Computed values

Li4BeAl6SiO8N4 in Pmn21
functional: r²SCAN+rVV10
calculated band gap: 4.9 eV

Sn5O6 in P21/c
functional: DD-RSH-CAM with spin-orbit coupling
calculated band gap: 2.4 eV

Sr3N8 in P4/mmm
functional: HSE06 hybrid DFT
calculated band gap: 1.1 eV

CsRbC2O4 in Pmc21
functional: HSE06 hybrid DFT
calculated band gap: 4.7 eV

Zn3B2N4 in R-3m
functional: HSE06 hybrid DFT
calculated band gap: 3.0 eV

NaHfO(AsO4) in Pna21
functional: HSE06 hybrid DFT
calculated band gap: 5.5 eV

LiAc2AgO4 in P21
functional: HSE06 hybrid DFT
calculated band gap: 3.1 eV

Mg30SnTe32 in P-43m
functional: HSE06 hybrid DFT
calculated band gap: 0.9 eV

ZrTaVIr3Sn2Bi in Cm
functional: HSE06 hybrid DFT
calculated band gap: 1.5 eV

NaMgAlB26C6N20 in P312
functional: HSE06 hybrid DFT
calculated band gap: 2.0 eV

Sc2GeSe4 in Fd-3m
functional: HSE06 hybrid DFT
calculated band gap: 1.3 eV

InPO4 in Imma
functional: r²SCAN+rVV10
calculated band gap: 3.9 eV
measured: InPO4 (orthorhombic, Cmcm): band gap 4.5 eV

Sc4CO3 in I4/mmm
functional: r2SCAN meta-GGA
calculated band gap: 0.0 eV

Tl3BaV5O15 in P-1
functional: HSE06 hybrid DFT
calculated band gap: 3.6 eV

Hg3GaF6 in R-3m
functional: DD-RSH-CAM with spin-orbit coupling
calculated band gap: 3.8 eV

GaAsO4 in I-4
functional: HSEsol
calculated band gap: 5.8 eV

ordered Cs1.5K0.5TeO3 in P321
functional: HSE06 hybrid DFT
calculated band gap: 4.7 eV

chalcopyrite AgAlS2 in I-42d
functional: HSE06 hybrid DFT
calculated band gap: 3.2 eV
measured: band gap 3.13 eV (single crystal, room-temperature gap)

ordered Ga0.2Al0.8P in Cmc21
functional: HSE06 hybrid DFT
calculated band gap: 2.5 eV

Ga2SbAs in I-42d
functional: evGW0
calculated band gap: 1.1 eV
measured: GaAs0.5Sb0.5 (alloy, F-43m): band gap 0.81 eV

Rb4La4HfOsTa6O28 in Cm
functional: r²SCANh
calculated band gap: 1.6 eV

CaBeAlPN4 in P31
functional: HSE06 hybrid DFT
calculated band gap: 5.0 eV

Ag4MgAl3O8 in R-3m
functional: r2SCAN meta-GGA
calculated band gap: 0.0 eV

Sr2Al3O6 in I-43m
functional: HSE06 hybrid DFT
calculated band gap: 1.1 eV

Tl2TiO5 in Pnma
functional: HSE06+D3
calculated band gap: 2.0 eV

ordered Mg2.5Zn0.5N2 in Pmmn
functional: HSE06 hybrid DFT
calculated band gap: 2.1 eV

BaLa2SnOSe in P4/nmm
functional: r²SCAN+rVV10
calculated band gap: 0.0 eV

SiO2 in C2/m
functional: DD-r²SCANH
calculated band gap: 10.2 eV
measured: SiO2 (quartz, P3121): band gap 9.0 eV (approximate)

Nb3V5O20 in P4
functional: HSE06 hybrid DFT
calculated band gap: 2.9 eV

Mg10Ni5Sc4O21 in C2/m
functional: HSE06 hybrid DFT
calculated band gap: 4.9 eV

BaHgSe in P4/nmm
functional: DD-r²SCANH with spin-orbit coupling
calculated band gap: 0.6 eV

Nb2MoB6 in P6/mmm
functional: r2SCAN meta-GGA
calculated band gap: 0.0 eV